When PbMg7Cd4Zn4S16 (space group I-4, #82) is calculated with r2SCANh, the formation energy is -1.20 eV per atom.

When the (101) surface of IrAl2 (space group Pnma) is calculated with DFT (r2SCAN), the surface energy is 1.66 J/m².

When alpha-BaZr(PO4)2 (space group C2/m, #12) is calculated with DFT (r2SCAN), the density is 3.86 g/cm³, the energy above competing phases is -14 meV/atom and the cohesive energy is 6.16 eV/atom.

We ran DFT (r2SCAN) on interstitial N in Mn3CoSi4 (space group R3) and found that its binding energy of one added N atom is -1.55 eV, its volume that one added N atom takes up is 8.3 Å³ and its change of the cell's net moment with one N atom added is -1.94 μB.

We ran r2SCAN+U+rVV10 on Y5Mo2O12 (space group C2) and found that its magnetic moment is 0.05 μB per atom.

We ran r2SCAN+rVV10 on CoNiB (space group Fmmm) and found that its bulk modulus is 271 GPa.

When boron monoselenide (space group R-3m, #166) is calculated with DFT (r2SCAN), the electrons' distance to the next band at their edge is 1.03 eV, the holes' least distance to the next band, among the states near their edge is 0.76 eV, the hole mass in the lightest direction is 0.29 mₑ, the hole mass in the heaviest direction is 1.82 mₑ, the distance from the holes' edge to the other spin's is 0.00 eV and the holes' distance to the next band at their edge is 0.84 eV.

We ran r2SCAN+rVV10 on zinc-blende vanadium monoarsenide and found that its largest atomic moment is 1.90 μB, its magnetisation is 0.51 T, its size of the spin polarisation at Fermi level is 100 % and its lead of parallel spins over the best other order is 150.9 meV per magnetic atom.

We ran DFT (r2SCAN) on V7Ge (space group Pm-3, #200) and found that its bulk modulus is 194 GPa.

When Cu2B2Se3S (space group C2) is calculated with DFT (r2SCAN), the density-of-states mass of the electrons is 0.46 mₑ, the density-of-states mass of the holes is 0.67 mₑ, the electrons' least distance to the next band, among the states near their edge is 0.91 eV, the electron mass in the lightest direction is 0.37 mₑ, the electron mass in the heaviest direction is 0.72 mₑ and the distance from the electrons' edge to the other spin's is 0.00 eV.

We ran DFT (r2SCAN) on V as a dilute alloying solute in hexagonal tantalum heminitride (space group P-31m, #162) and found that its heat of solution of V is -0.19 eV, its heat of solution of V at saturation is 0.29 eV and its change of volume by one atom of V is -3.7 Å³.

When a neutral Zn monovacancy in ZnInAsTe (space group R3m, #160) (Zn-rich growth conditions) is calculated with DFT (r2SCAN), the formation energy is 2.55 eV.

We ran r2SCAN+rVV10 on Ag2CdSiS4 (space group I-4, #82) and found that its magnetic moment is 0.00 μB per atom.

When Ba8V7O22 (space group C2/m, #12) is calculated with r2SCAN+U+rVV10, the shear modulus is 47 GPa and the Young's modulus is 122 GPa.

We ran DFT (r2SCAN) on a N interstitial in Nb3Si (space group I-4, #82) and found that its binding energy of one added N atom is 1.64 eV, its volume that one added N atom takes up is 4.9 Å³ and its change of the cell's net moment with one N atom added is 0.00 μB.

When Ti5Al2C3 (space group R-3m, #166) is calculated with DFT (r2SCAN), the elongation of the equilibrium shape is 1.06, the flatness of the equilibrium shape is 1, the share of the equilibrium shape on its main form of face is 40 %, the mean surface energy of the equilibrium shape is 2.179 J/m², the formation energy of a 5 nm particle is -0.609 eV per atom and the sphericity of the equilibrium shape is 0.91.

We ran DFT (r2SCAN) on a neutral Co monovacancy in FeCo6Al5 (space group Cmmm, #65) and found that its change of the net moment by a vacancy is 1.06 μB.

We ran DFT (r2SCAN) on Zr5ZnSb2 (space group I4/mcm) and found that its formation energy is -0.67 eV per atom.

When Hf3Al2N (space group P4132) is calculated with DFT (r2SCAN), the formation energy is -0.92 eV per atom.

When MgAgAs-type ScAuSn (compare: mixture) is calculated with DFT-PBEsol, the volume in PBEsol is 22.05 Å³ per atom and the formation energy in PBEsol is -0.820 eV per atom. Experiment gives ScAuSn (F-43m) a volume of 22.04 Å³/atom (diffraction).

When Nb3Te4 (21-30) (space group P63/m, #176) is calculated with DFT (r2SCAN), the surface energy is 0.61 J/m².

We ran DFT (r2SCAN) on Zr26FeP27 (space group Fm-3m) and found that its largest atomic moment is 3.23 μB, its magnetisation is 0.04 T, its size of the spin polarisation at Fermi level is 6 % and its lead of parallel spins over the best other order is 7 meV per magnetic atom.

When calcite-type zinc(II) carbonate (10-14) is calculated with DFT (r2SCAN), the ionization energy is 7.00 eV.

When CuNi(CN)4 (space group Cmcm) is calculated with r2SCAN+rVV10, the magnetic moment is 0.00 μB per atom.

When Mg2InPN4 (space group Pmn21, #31) is calculated with r2SCANh, the volume is 11.8 Å³ per atom.

We ran r2SCAN+rVV10 on Ca5Bi3O (space group I4/mcm, #140) and found that its shear modulus is 21 GPa and its Young's modulus is 53 GPa.

We ran r2SCAN+rVV10 on AgPS (space group Pnma, #62) and found that its volume is 20.4 Å³ per atom.

When a N interstitial in yttrium ruthenate (space group Fd-3m, #227) is calculated with DFT (r2SCAN), the binding energy of one added N atom is -3.00 eV, the volume that one added N atom takes up is 11.1 Å³ and the change of the cell's net moment with one N atom added is 1.02 μB.

When LaMgPdSi2 (space group P4/nmm) is calculated with DFT (r2SCAN), the formation energy is -0.75 eV per atom.

We ran DFT (r2SCAN) on ZrGe4O10 (100) (space group P-1, #2) and found that its surface energy is 1.17 J/m².

We ran DFT (r2SCAN) on TaW3 (space group Immm, #71) and found that its adsorption energy of H2O by r2SCAN is -0.85 eV, its adsorption energy of NH3 by r2SCAN is -1.20 eV and its adsorption energy of H2O less that of NH3 by r2SCAN is 0.346 eV.

When Ag2CdSnTe3S (space group Cm, #8) is calculated with r2SCAN+rVV10, the magnetic moment is 0.00 μB per atom.